Y7HfPd8Bi8 intermetallic (F-43m, No. 216) was studied in r²SCAN, where its atomic volume equals 24.6 Å3/atom.

Within r2SCANh, the silver copper tantalum selenide AgCu23Ta8Se32 (P-42m, No. 111) is found to have an atomic volume of 23.3 Å3/atom.

Within r²SCAN, the calcium nickel scandium selenide Ca7NiSc16Se32 (C2/m, No. 12) is found to have an atomic volume of 25.0 Å3/atom.

Experimentally, KPrPdO3 (C2/m) has a volume of 15.59 Å³/atom (294 K, diffraction). the potassium praseodymium palladium oxide KPrPdO3 (C2/m, No. 12) was studied in r²SCAN, where its atomic volume equals 15.8 Å3/atom.